DFT results

HSE06@PBE run on stishovite (SiO₂) [P4₂/mnm], (100)-oriented surface, 10.5 Å film finished: calculated Eg (direct) = 6.743 eV [experimental value: bulk SiO2 (P42/mnm): optical gap = 8.75 eV (single crystal, 290 K, optical absorption threshold)]
PBE+D3(BJ) run on AlAs, thin (101̄0)-oriented layer, about 14 Å thick, with N for the outermost As finished: ionization potential = 4.88 eV
r2SCAN run on MnCo [Pm-3m], (110) surface, 7.9 Å film finished: electron work function = 4.54 eV
rev-vdW-DF2 run on WTiTe₄ [P6̄m2], Bi-for-Te substitution (Bi_Te) (next to 3 Ti), 6.25% Bi finished: unit cell dimension a = 3.575 Å, unit-cell edge length c = 14.20 Å, average nearest-neighbor distance at the 3-coordinate dopant site = 3.027 Å, ΔV_atom/V_atom = 0.046 %
PBE run on TiSiC₂(101̄0) slab [P6₃mc], 11.2 Å film finished: ionization potential = 4.83 eV
PBEsol run on WMoS₂Se₂, Cl-for-Se substitution (Cl_Se) in a sheet, under +2.25% of biaxial strain in its plane, 25% Cl (remark: doubtful) finished: electron work function = 4.10 eV
PBE+D4 run on orthorhombic Bi₂Se₃(001) slab, 22.9 Å film finished: ionization potential = 5.39 eV
r2SCAN+rVV10 run on Al₃As₂Sb(112̄0) slab [P3m1], 10.3 Å film finished: calculated Eg (direct) = 1.116 eV